Simulation summary

| Formula | Symmetry | System | Method | Remark | Result | lab value |
|---|---|---|---|---|---|---|
| SrAl2Si2 | P-3m1 | - | r²SCAN | - | lowest ω_opt(Γ) (< 0 if imaginary) 113.0 1/cm | - |
| B2 CdAg | - | - | r²SCAN | - | mean density of states in a window of roughly ±0.2 eV centred on EF 0.244 states/eV per atom | - |
| Ti4Cu5Ni | P4/mmm, tetragonal | - | EAM (force field) | without LO-TO splitting | highest phonon wavenumber at q = 0 (without LO–TO splitting) 259 1/cm | - |
| AgGaSTe | R3m, rhombohedral | - | GGA-PBEsol | - | cell volume per atom 25.5 A^3/atom | - |
| TiCo2Ta | P4/mmm, tetragonal | +1.2% shear strain between [001] and [110] | GGA-PBE | - | magnetic moment per atom 0.00 Bohr magnetons per atom | - |
| Mo4Se4TeS3 | Cm, monoclinic | - | PBE+D3(BJ) | - | cell volume per atom 19.4 A^3/atom | - |
| BaCaSn2O6 | P4/mmm, tetragonal | - | SevenNet-l3i5 (machine-learned potential) | - | Voigt–Reuss–Hill shear modulus 81.02 GPa; polycrystalline Young's modulus (Hill) 204.5 GPa; second-order elastic constant C11 269.6 GPa; second-order elastic constant C12 86.27 GPa; second-order elastic constant C13 76.28 GPa; second-order elastic constant C33 272.6 GPa | - |
| TiSiO4 | Cmmm, orthorhombic | -0.75% biaxial strain in the (010) plane | GGA-PBEsol | - | cell volume per atom 9.0 A^3/atom | - |
| ZrSiO4 | F-43m | - | PET-MAD-S 1.6 (machine-learned potential) | - | cell volume per atom 23.2 A^3/atom | ZrSiO4 (I41/amd): volume 10.97 Å³/atom (diffraction) |
| NiAs-type ScTe | - | +3% biaxial strain in the (0001) plane | AM05 | - | cell volume per atom 25.2 A^3/atom | - |
| WNbSe2Te2 | P-6m2 | - | rev-vdW-DF2 | - | cell volume per atom 23.5 A^3/atom | - |
| HfTaSnS6 | P3m1 | - | PBE+D3(BJ) | - | lattice parameter along the a axis 3.532 Å; cell parameter along the c axis 17.33 Å; ρ 5.948 g/cm^3; avg. NN distance rNN 2.524 Å; min. Hf–1NN distance 2.522 Å; longest Hf bond length in the first coordination shell 2.524 Å | - |
| Li2NbOsO6 | R3 | -2.4% biaxial strain in the (0001) plane | LDA | - | εzz (z normal to the (0001) plane) 2.045 % | - |
| BiSbTe3 | P3m1, trigonal | - | r2SCAN+D3(BJ) | - | cell volume per atom 33.8 A^3/atom | - |
| HfO2 | P42/nmc | -3% biaxial strain in the (001) plane | rSCAN | - | cell volume per atom 10.4 A^3/atom | unstrained HfO2 (P21/c): volume 11.53 Å³/atom (diffraction) |
| Li2TaNbO6 | R3 | +2.4% uniaxial strain along [1-100], other dimensions held | PET-OMAD-S (machine-learned potential) | - | strain energy per atom 3.694 meV/atom; uniaxial stress (tension positive) 4.554 GPa | - |